When Pb2TeO5 (C2/c) is calculated with HSE06 hybrid DFT, the magnetic moment per atom is 0.00 μB/atom. When ZnAlBS4 (I-4) is calculated with r2SCAN+rVV10, the theoretical band gap is 3.37 eV. We ran r2SCAN meta-GGA on the (10-10) surface of Sc6FeAs2 (P-62m) (remark: on (10−10), next to Sc) and found that its r2SCAN final-state (FS) energy of H2 split into neighbouring adsorbates is -2.15 eV. We ran r2SCAN meta-GGA on Li5MgPb3(01-12) surface (P3m1) and found that its surface energy is 0.49 J m-2. We ran HSE06 with spin-orbit coupling where it matters, at 300 K on Ag2Al2Te3Se (C2) and found that its density of states effective mass of holes calculated with the HSE06 hybrid functional is 0.50 mₑ. We ran r2SCAN meta-GGA on Ca2MnO4 (I4/mmm) and found that its magnetic moment per atom is 0.00 μB/atom. When a N_i center in Ti5O2 (C2/c) is calculated with r2SCAN meta-GGA, the N–host binding energy for a single guest atom is 3.67 eV, the ΔV_rel(N_i) is 1.7 Å3 and the net spin moment change of the simulation cell after inserting one nitrogen atom is 0.00 μ_B. We ran the study of a defect (r2SCAN, against HSE06's band edges, with one trapped carrier's self-interaction removed) on interstitial Na in Cu2CdSiS4 (Pmn21) and found that its defect formation energy (DFE) with EF at the center of the band gap, under defect-favoring growth conditions is 1.75 eV and its midgap interstitial formation energy E_form relative to the elemental phase is -0.08 eV. When TiCoBi(1 1 0) surface (F-43m) is calculated with r2SCAN meta-GGA (remark: on (110), N next to Co and Ti, H to Co), the Ea(NH3* dissociation, r2SCAN) is 0.31 eV and the TS energy for NH3 bond scission calculated with the r2SCAN meta-GGA is -0.853 eV. We ran r2SCAN meta-GGA on CaAl2Se4(0 0 1) surface (Fddd) and found that its surface energy is 0.38 J m-2. When Mn3Cr2Si3O12 (Ia-3d) is calculated with r2SCAN+U, the G is 78 GPa and the elastic modulus (E) is 204 GPa. We ran r2SCAN with spin-orbit coupling on Mg2CdTe3 (Cc) and found that its relative weight of the Rashba component in the r2SCAN conduction-band-edge spin texture is 0.00 % and its valley splitting Δv of the valence band edge at the r²SCAN level is 0.000 meV. We ran r2SCAN+rVV10 on ZrW2O8 (P-3m1) and found that its volume per atom is 15.1 Å^3/atom. Experimentally, ZrW2O8 (P213) has a volume of 17.44 Å³/atom (diffraction). We ran r2SCAN meta-GGA on ErAl2Ge2 (P-3m1) (remark: 4f moments left out) and found that its magnetic moment per atom is 0.00 μB/atom. We ran r2SCAN meta-GGA on Y8C3O2(1 0 0) surface (C2/m) and found that its surface energy is 1.07 J m-2. When Sb2O2(SeO4) (C2/c) is calculated with HSE06 hybrid DFT, the ΔHf is -0.93 eV atom⁻¹. We ran HSE06 hybrid DFT on NbSiO4 (Pmmn) and found that its theoretical band gap is 1.88 eV. We ran r2SCAN meta-GGA on the (210) surface of LaPt2Zn4 (P42/mnm) and found that its surface energy is 1.25 J m-2. When Zr7Re(P2O7)8 (P-1) is calculated with PBE0, the volume per atom is 14.8 Å^3/atom. When the (102) surface of Cu2S (P43212) is calculated with RPBE, the E_ads(C) from RPBE is 3.83 eV. When LiAgO (I4/mmm) is calculated with r2SCAN meta-GGA, the ΔHf is -1.13 eV atom⁻¹. We ran r2SCAN, against HSE06's band edges on B on Ti's site in Ti2SnO6 (P-31m) and found that its donor depth below Ec is 2.76 eV, its deepest defect level measured from the nearest band edge is 0.71 eV and its boron acceptor depth relative to the valence band edge is 0.71 eV. When cubic Sc2O3 is calculated with QSGW, the theoretical band gap is 7.87 eV. When it is measured, the band gap is 6.0 eV (approximate). When a P_i center in Hf12ZrN7 (R-3) is calculated with DFT (PBEsol), the P–host binding energy for a single guest atom is 1.37 eV, the ΔV_rel(P_i) is 13.8 Å3 and the net spin moment change of the simulation cell after inserting one phosphorus atom is 0.00 μ_B. We ran r2SCAN meta-GGA on ordered PtSe0.5S0.5 (P-4m2) and found that its r2SCAN-calculated ε_inf is 13.52. When Li2NiOF2(0 0 1) surface (I4/mmm) is calculated with r2SCAN+rVV10, the depth of the valence band maximum below the vacuum level in semilocal DFT is 4.10 eV and the electron affinity at the semilocal level is 1.80 eV. When CaHfN2 (R-3m) is calculated with DD-r2SCANH with spin-orbit coupling, the theoretical band gap is 1.56 eV. When LuAg2 (I4/mmm) is calculated with DFT (PBEsol), the compression modulus is 97 GPa. When an O_i center in CdGa4Sb4S (R3m) is calculated with the study of a defect (r2SCAN+rVV10, against HSE06's band edges), the defect formation energy (DFE) with EF at the center of the band gap, under defect-favoring growth conditions is 1.88 eV and the midgap interstitial formation energy E_form relative to the elemental phase is -1.42 eV. We ran HSE06 hybrid DFT on Ag2HgGeTeS3 (Cm) and found that its theoretical min. direct gap is 0.88 eV. We ran HSE06 hybrid DFT on LiYb2Cl5 (C2/c) and found that its theoretical min. direct gap is 3.89 eV and its theoretical band gap with SOC is 3.25 eV. We ran r2SCAN meta-GGA on alpha-Sr2GeN2 (without spin polarization) and found that its volume per atom is 18.6 Å^3/atom. In the lab, Sr2GeN2 (P42/mbc) shows a volume of 18.74 Å³/atom (diffraction).